HSE06 hybrid DFT predicts that La<sub>2</sub>AlGaSe<sub>6</sub> (R3, No. 146) (remark: doubtful: it includes the strain energy of another functional's geometry) has an enthalpy of mixing ΔH<sub>mix</sub> from the R3c end members LaGaSe<sub>3</sub> and LaAlSe<sub>3</sub> of -0.080 meV/atom. r²SCAN+D3(BJ) gives Se-site Te (site 3 of 3) in ordered WS<sub>0.5</sub>Se<sub>1.5</sub> (P-6m2, No. 187) (1 in 18) a substitutional energy of 0.97 eV. DFT (PBE) gives Al<sub>3</sub>InP<sub>2</sub>As<sub>2</sub> (Pm, No. 6) a heat of formation of -0.47 eV per atom. r2SCAN meta-GGA gives the (010) surface plane of Al<sub>2</sub>AsN (Cm, No. 8) (3.6 Å film) a surface formation energy of 0.37 J m⁻². HSE06@PBE predicts that the (001) surface of ZnSnO3 (C2/m) (6.0 Å film) has an E<sub>vac</sub> − E<sub>CBM</sub> of 5.62 eV. DFT (PBE) gives MgCdZn<sub>6</sub>O<sub>8</sub> (Pm, No. 6) a directionally averaged hole effective mass (harmonic mean) of 0.550 mₑ and an enthalpy of mixing ΔH<sub>mix</sub> from the Pm end members MgZn<sub>3</sub>O<sub>4</sub> and CdZn<sub>3</sub>O<sub>4</sub> of 4.651 meV/atom. DFT (PBEsol) gives CuO (P4<sub>2</sub>/mmc, No. 131) an a of 2.905 Å and a unit-cell parameter c of 5.125 Å. DFT (PBEsol) predicts that Hf<sub>2</sub>Mn (Fd-3m, No. 227) has a heat of formation of -0.12 eV per atom. DFT (PBEsol) gives a neutral Ga vacancy (site 2 of 2) in InGa2Al2As5 (Cm) (30-atom cell, from the pure elements) (remark: doubtful) an E<sub>f</sub> of 3.18 eV. MACE-MPA-0 (machine-learned potential) gives AuCu<sub>3</sub>Sn<sub>4</sub> (P-3m1, No. 164) (remark: without LO-TO splitting) an ω<sub>max</sub>(Γ) of 199 cm^-1. DFT (PBEsol) gives the (100) surface of CoNiB2 (Pmn21) (4.5 Å film) a workfunction of 5.34 eV. DFT (PBE) gives Mg<sub>2</sub>GeSiN<sub>4</sub> (Pc, No. 7) an a of 5.126 Å, a b-axis length of 5.428 Å and a unit-cell parameter c of 8.325 Å. revTPSS predicts that neutral C in an interstitial position in TaVN<sub>2</sub> (P-6m2, No. 187) (36-atom cell) (remark: doubtful: the average over energy may be far from the value at the Fermi level itself, and can even change the other way) has a mean density of states in a window of roughly ±0.4 eV centred on E<sub>F</sub> of 0.186 states/eV per atom. DFT (PBE) predicts that ordered RuP<sub>0.5</sub>As<sub>0.5</sub> (Pmc2<sub>1</sub>, No. 26) has a volume per atom of 14.7 Å3/atom. DFT-LDA gives a 2D sheet of Fe<sub>2</sub>AsI (P4mm, No. 99) (1 layer) a total magnetic moment per atom of 1.21 Bohr magnetons per atom. WC gives the (110) surface plane of RhAl<sub>3</sub> (P4/mmm, No. 123) (10.1 Å film) a workfunction of 4.35 eV. PBE+D3(BJ) predicts that a sheet of PbTiBr6 (R3) (4 layers) has an average nearest-neighbor distance of 2.585 Å, a distance between the outermost atomic planes of 20.80 Å and a mean layer spacing of 5.928 Å. TPSS predicts that Sn-site P (next to 4 Si) in Si<sub>3</sub>GeSn<sub>2</sub> (P3m1, No. 156) (25% P) (remark: doubtful) has a mean density of states in a window of roughly ±0.4 eV centred on E<sub>F</sub> of 0.151 states/eV per atom. Experimentally, PtSn4 (orthorhombic PtSn4, Ccce) has a work function of 4.7 eV (film, (010) face, photoemission secondary electron cut-off). DFT (PBEsol) predicts that the (110) surface plane of PtSn<sub>4</sub> (Ccce, No. 68) (8.4 Å film) has a workfunction of 4.22 eV. SCAN predicts that neutral Li in an interstitial position in open-framework Si (Si24) (36-atom cell, from the pure elements) (remark: doubtful: it includes the strain energy of another functional's geometry) has an E<sub>f</sub> of -0.21 eV. r2SCAN meta-GGA gives a neutral missing Ge atom in Ta<sub>4</sub>GeC<sub>3</sub> (P-43m, No. 215) (64-atom cell, from the pure elements) an E<sub>f</sub> of 1.92 eV. PBE0@PBE predicts that the (10-10) surface plane of ordered ZnS<sub>0.5</sub>Se<sub>0.5</sub> (P6<sub>3</sub>mc, No. 186) (10.1 Å film) has a calculated band gap of 3.46 eV. r2SCAN meta-GGA predicts that Mn<sub>3</sub>VAl<sub>2</sub>B<sub>4</sub> (Cm, No. 8) has a theoretical density of 5.679 g/cm³, an average nearest-neighbor distance of 1.999 Å, an a of 5.766 Å, a b-axis length of 5.814 Å, a unit-cell parameter c of 5.647 Å and a β angle of the conventional unit cell of 104.8 deg. DFT (PBEsol) predicts that a neutral missing Pb atom in orthorhombic perovskite BaPbO<sub>3</sub> (30-atom cell, from the pure elements) has an E<sub>f</sub> of 8.14 eV.